With hybrid DFT (HSE06), we obtain for monoclinic InGa2AlO6 (C2/c) a calculated minimum direct energy gap of 3.88 eV.
With hybrid DFT (HSE06), we obtain for monoclinic KHoW2O8 (remark: 4f levels left out) a calculated minimum direct energy gap of 5.25 eV and a calculated SOC-corrected band gap of 5.16 eV.
Calculations on orthorhombic BaSrPb2O6 (Pmn21) with DFT (r2SCAN) yield a calculated minimum direct energy gap of 0.74 eV.
Calculations on orthorhombic MgV2Mo2S8 (Imm2) with hybrid DFT (HSE06) yield a calculated minimum direct energy gap of 1.46 eV.
Calculations on orthorhombic NbBr2Cl2 (Immm) with HSE06+D3 yield a calculated minimum direct energy gap of 2.04 eV, a ρ_calc of 4.15 g/cm3 and an energy relative to the most stable decomposition products of -11 meV/atom.
Calculations on Ca3WO6 (P21/c) with hybrid DFT (HSE06) yield a calculated minimum direct energy gap of 4.90 eV and a calculated SOC-corrected band gap of 4.64 eV. In experiments on it, the band gap is 3.6 eV (powder, diffuse reflectance).
With hybrid DFT (HSE06), we obtain for tetragonal Ba2AmHfO6 (P4/mmm) a calculated minimum direct energy gap of 2.62 eV.
With r²SCAN+rVV10, we obtain for MgCd2Te3 (Cc) a calculated minimum direct energy gap of 1.79 eV.
With hybrid DFT (HSE06), we obtain for orthorhombic Zr(SeO4)2 (Pnma) a calculated minimum direct energy gap of 4.88 eV.
Calculations on CaMg3Si4O12 (C2) with hybrid DFT (HSE06) yield a calculated minimum direct energy gap of 6.70 eV, a ρ_calc of 3.17 g/cm3 and an energy relative to the most stable decomposition products of 16 meV/atom.
Calculations on rhombohedral Mg3In2S6 (R3) with hybrid DFT (HSE06) yield a calculated minimum direct energy gap of 2.69 eV.
Calculations on tetragonal MgBeSi2Sb4 (I-4) with hybrid DFT (HSE06) yield a calculated minimum direct energy gap of 1.40 eV, a ρ_calc of 4.40 g/cm3 and an energy relative to the most stable decomposition products of 103 meV/atom.
Calculations on orthorhombic SrZn2O3 (Immm) with hybrid DFT (HSE06) yield a calculated minimum direct energy gap of 3.63 eV and a calculated SOC-corrected band gap of 2.97 eV.
With hybrid DFT (HSE06), we obtain for half-Heusler FeTiTe a calculated minimum direct energy gap of 2.64 eV.
Calculations on trigonal DyCrTeO6 (P-31c) with r²SCAN+U (remark: 4f levels left out) yield a calculated minimum direct energy gap of 3.36 eV.
Calculations on orthorhombic Al2Mo3O12 with hybrid DFT (HSE06) yield a calculated minimum direct energy gap of 5.34 eV and a calculated SOC-corrected band gap of 5.28 eV.